| Crystal | Space group | Case | Theory | Remark | Result | measured |
|---|---|---|---|---|---|---|
| orthorhombic Al2Ga2BN5 | No. 44 | - | DFT (r2SCAN) | - | mean atomic volume 9.8 A^3/atom | - |
| monoclinic CaN2Cl2 | No. 12 | ε_biax = +2.4% in the (001) plane | r2SCAN+rVV10 | - | strain-induced change in total energy 3.181 meV atom⁻¹; mean biaxial stress (tension positive) 0.798 GPa | - |
| NbW4Mo | C2/m | at 2 GPa | hybrid DFT (HSE06) | - | DOS within ~0.2 eV of EF 0.299 states/eV per atom | - |
| hexagonal Sn2Al3AgCa3 | No. 189 | - | DFT (PBEsol) | - | bulk modulus 56 GPa | - |
| orthorhombic CO2 | No. 62 | P = 1 GPa | PET-OMAD-S+D3(BJ) (machine-learned potential) | without LO-TO splitting | highest-frequency Γ mode without LO–TO splitting 2392 1/cm | CO2 (alpha-CO2 (cubic), Pa-3): highest zone-centre phonon = 2344 cm⁻¹ (film, 65 K, infrared transmission spectroscopy) |
| Mo2TaSi3 | Amm2 | - | hybrid DFT (HSE06) | - | mean atomic volume 14.5 A^3/atom | - |
| hexagonal AgKTe | No. 187 | - | PET-OMAD-S (machine-learned potential) | - | softest optical mode frequency at q = 0 (negative if unstable) 53.22 1/cm | - |
| orthorhombic ZnBe3Se4 | No. 38 | - | DFT (PBEsol) | - | formation energy from the elements -0.74 eV/atom | - |
| rhombohedral Sn2ZnFeO6 | No. 146 | - | DFT (r2SCAN) | doubtful: the cell's symmetry or starting geometry may have kept it from a lower structure | DOS within ~0.2 eV of EF 0.491 states/eV per atom; near-EF spin polarization -95.94 % | - |
| AcScSO6 | P312 | - | DFT (PBEsol) | - | C13 91.18 GPa; C33 188.0 GPa; C44 59.88 GPa; VRH Poisson's ratio 0.328; isotropic aggregate VP 6.204 km/s; polycrystalline transverse sound velocity 3.142 km/s | - |
| MgHfZnGa | Pmmm | - | DFT (r2SCAN) | - | mean atomic volume 17.3 A^3/atom | - |
| tetragonal AuCuBa2O4 | No. 123 | - | hybrid DFT (HSE06) | - | theoretical E_gap 0.00 eV | - |